Computed values

When cubic perovskite PbSnO3 (space group Pm-3m) is calculated with PBE0@PBE, the calculated band gap is 3.4 eV. Measurements on PbSnO3 (Fd-3m) find a band gap of 2.8 eV (powder, UV-vis diffuse reflectance). When hexagonal WS<sub>2</sub> (space group P6<sub>3</sub>/mmc, No. 194) is calculated with PBE+D3(BJ) (remark: without LO-TO splitting), the top optical phonon is 438 cm⁻¹. In the lab, it shows a highest zone-centre phonon of 438 cm⁻¹ (at 300 K, by infrared reflectance, on a pressed pellet). We ran DFT (PBE) on tetragonal BiLiO<sub>2</sub> (space group P4mm, No. 99) and found that its mean electron mass is 0.62 electron masses. We ran CHGNet 0.3.0 (machine-learned potential) on rhombohedral Co<sub>17</sub>Th<sub>2</sub> (uniaxially strained by +3% along [11-20], zero transverse strain) and found that its energy relative to the unstrained cell is 6.648 meV/atom and its uniaxial stress, positive in tension is 5.281 GPa. We ran DFT (PBEsol) on tetragonal VMgPCl (space group P4/mmm, No. 123) ((001)-plane biaxial strain: -1.5%) (remark: doubtful) and found that its density of states within about 0.4 eV of the Fermi level is 0.666 states/eV per atom. When Nb2O5 (space group Pmmn) (+1.5% biaxial strain in the (010) plane) is calculated with r2SCAN+rVV10, the hole mass (harmonic mean over directions) is 2.119 m_e. We ran DFT (r2SCAN) on trigonal Pb<sub>3</sub>S<sub>2</sub>Se (space group P-3m1, No. 164) and found that its calculated smallest direct gap is 0.689 eV. When Ga2B2AsSb3 (space group Pm) is calculated with DFT (r2SCAN), the calculated band gap is 0.0 eV.